DFT results

At the PBEsol level, Hf2N5Ti3 (Immm) ((001) biaxial strain, ε = -1.6%) shows an average volume per atom of 10.0 Å³/atom. According to MEAM (force field), Mn (Fm-3m) (under 8 GPa) has an average volume per atom of 11.9 Å³/atom. In the lab, Mn (I-43m) at ambient pressure shows a volume of 12.21 Å³/atom (298 K, diffraction). At the LDA level, Janus SSeSn (under 1 GPa) shows an average volume per atom of 22.4 Å³/atom. At the PBE level, Si (I-43m) (+2.4% axial strain in the [001] direction) shows an average volume per atom of 22.7 Å³/atom. In the lab, unstrained Si (Fd-3m) shows a volume of 20.02 Å³/atom (298 K, diffraction). At the PBE+D3(BJ) level, Ca2Li2Mg2O5 (P-3m1) shows an average volume per atom of 10.5 Å³/atom. At the PBEsol level, Ag2Cu7NiPt2 (Pmmm) (under 4 GPa) shows an average volume per atom of 12.5 Å³/atom. At the PET-OMat-S (machine-learned potential) level, Cu2NiSn (F-43m) shows an average volume per atom of 13.8 Å³/atom. Measurements on Cu2NiSn (Fm-3m) find a volume of 13.26 Å³/atom (diffraction). At the r2SCAN level, body-centered cubic Mo (under 1.5 GPa) shows an average volume per atom of 15.6 Å³/atom. Experiment gives Mo (Im-3m) at ambient pressure a volume of 15.57 Å³/atom (diffraction). According to r2SCAN, Ag2AuIn2 (Aea2) (under 4 GPa) has an average volume per atom of 20.3 Å³/atom. According to PET-OMAD-S+D3(BJ) (machine-learned potential), WMoS2Se2 (P-6m2) (-1% biaxial strain in the (0001) plane) has an average volume per atom of 17.3 Å³/atom. According to rigid-ion Morse (force field), BaGe3O9Sn (P-6c2) (under 4 GPa) has an average volume per atom of 15.4 Å³/atom. When BaGe3O9Sn (P-6c2) at ambient pressure is measured, the volume is 15.04 Å³/atom (diffraction). At the LDA level, Cd3PbSe4 (Cm) ((100) biaxial strain, ε = -2.4%) shows an average volume per atom of 26.6 Å³/atom. At the PBE level, Ga2InP3 (R3) (under 4.5 GPa) shows an average volume per atom of 21.4 Å³/atom. At the PBEsol level, Al4Ba (I4/mmm) (under 8 GPa) shows an average volume per atom of 20.4 Å³/atom. According to LDA, 3R-MoSe2 (R3m) ((0001) biaxial strain, ε = -1.5%) has an average volume per atom of 19.0 Å³/atom. At the GFN1-xTB (tight binding) level, rock-salt PbTe ((001) biaxial strain, ε = +2%) shows an average volume per atom of 31.4 Å³/atom. When unstrained PbTe (Fm-3m) is measured, the volume is 29.18 Å³/atom (diffraction). At the PBEsol level, Ta2NbW2C5 (C2/m) (+1.5% uniaxial strain along [001]) shows an average volume per atom of 10.7 Å³/atom. According to LDA, F2Ge (P2_12_12_1) ((100) biaxial strain, ε = -3%) has an average volume per atom of 14.1 Å³/atom. In experiments on unstrained F2Ge (P212121), the volume is 16.73 Å³/atom (diffraction). At the PET-OMat-S (machine-learned potential) level, CoNi3Pd2 (Amm2) shows an average volume per atom of 12.4 Å³/atom. According to PBE, GeMn3Pr2 (Ama2) has an average volume per atom of 19.4 Å³/atom. According to GFN1-xTB (tight binding), GeSi2 (P3m1) (-0.8% biaxial strain in the (11-20) plane) has an average volume per atom of 22.5 Å³/atom. According to PET-OMat-S+D3(BJ) (machine-learned potential), Cl4Hf (P2/c) ((001) biaxial strain, ε = +0.75%) has an average volume per atom of 27.7 Å³/atom. As measured, unstrained Cl4Hf (P2/c) has a volume of 27.35 Å³/atom (diffraction). At the PBE level, HT-clinoenstatite MgO3Si ((001) biaxial strain, ε = +0.75%) shows an average volume per atom of 11.3 Å³/atom. Measurements on unstrained MgO3Si (Pbca) find a volume of 10.42 Å³/atom (diffraction). At the CHGNet 0.3.0 (machine-learned potential) level, Sn2STe (P4/mmm) shows an average volume per atom of 28.6 Å³/atom.